Computed values

Ru7Zr4Si6 (Im-3m), Hf_Zr, on 1 of 8 sublattice sites by DFT-HSE06 (remark: doubtful: it includes the strain energy of another functional's geometry) -> ΔE_sub 0.07 eV
Zn6Pd3La2 (P-62m) by PET-OMat-S (machine-learned potential) -> lowest zone-centre optic mode frequency (negative when imaginary) 67.43 cm⁻¹
GaZn8Ag4 (Pmm2) by DFT-r2SCAN -> unit-cell edge length a 2.808 Å, cell length b 4.356 Å, unit-cell edge length c 16.78 Å
Ni4La3Si2 (C2/m) by DFT-r2SCAN -> V/N 19.6 Å³ per atom
W2IrPt (P4/mmm), (110) surface, 5.8 Å film by DFT-r2SCAN -> γ_surf 3.38 J m-2
In4SeS3, nanosheet by vdW-DF-C09 -> conduction-band effective mass 0.23 m₀
Y2ScGaN4 (C2/m) by r²SCAN+D3(BJ) -> E_form -1.53 eV/atom
Mg4SrGe3 (P4/mmm) by HSE03 -> theoretical Eg 0.00 eV
Sr2GdO4 (Pbam), (010) surface, 5.0 Å film by PBEsol+SOC -> net spin moment 0.85 μB per atom
BaLi2SiTe4(100) slab (I-42m), d_slab = 3.7 Å by DFT (LDA) -> ionization potential (IP) 5.44 eV
Pd2Pt9Sb (P4/mmm), v_Pt^× (site 2 of 4), pure-element reservoirs, 24-atom supercell by DFT-r2SCAN -> energy of formation 0.87 eV
InMnV6 (Pm-3), neutral vanadium-on-manganese antisite, pure-element reservoirs, 32-atom supercell by DFT-HSE06 (remark: doubtful: it includes the strain energy of another functional's geometry) -> energy of formation -1.77 eV
In4Se3S (Pm), nanosheet, 1L by HSE12 (remark: doubtful) -> ionization potential (IP) 6.67 eV
Sr2Sb (I4/mmm) by DFT-PBEsol -> V/N 36.0 Å³ per atom [expt.: volume 36.29 Å³/atom (diffraction)]
GaIrGe2 (Cmcm) by DFT-PBEsol -> lowest zone-centre optic mode frequency (negative when imaginary) 60.04 cm⁻¹
ZrNb3Al2C2 (P3m1), (11-20) surface, 6.3 Å film by DFT-r2SCAN -> WF 3.30 eV
Ag3PdLa4 (Pmm2), La_i^×, pure-element reservoirs, 32-atom supercell by optB88-vdW (remark: doubtful: it includes the strain energy of another functional's geometry) -> energy of formation 2.20 eV
RbMgCl3 (Pm-3m), Sb substituting for Mg, 1 in 7 by PBEsol+D3 (remark: doubtful: it includes the strain energy of another functional's geometry) -> ΔE_sub 5.74 eV
NpCl3(0001) slab (P6_3/m), d_slab = 4.2 Å by DFT-r2SCAN (remark: doubtful: it includes the strain energy of another functional's geometry) -> γ_surf 0.11 J m-2
FeSrN2(110) slab (P2_1/c), d_slab = 8.8 Å by PET-OMat-S (machine-learned potential) -> γ_surf 0.77 J m-2
Np2TaRh9 (P-3m1) by DFT (LDA) -> density of electronic states g(E) within roughly 0.4 eV on either side of the Fermi level 1.629 states/eV per atom, spin polarization around the Fermi energy 55.00 %, largest single-site spin moment (m_max) 1.809 μ_B, energy relative to the composition-weighted average of NpRh3 and TaRh3 in their Pm-3m forms 12.14 meV/atom
BSe (P-3m1) by DFT (LDA) -> orientationally averaged effective hole mass (harmonic average) 0.555 m₀
AlTa2W5 (Pm) by MS1 (remark: doubtful: it includes the strain energy of another functional's geometry) -> E_form 0.00 eV/atom
Al2PSb(11-20) slab (R3m), d_slab = 6.2 Å by HSEsol -> EA 4.90 eV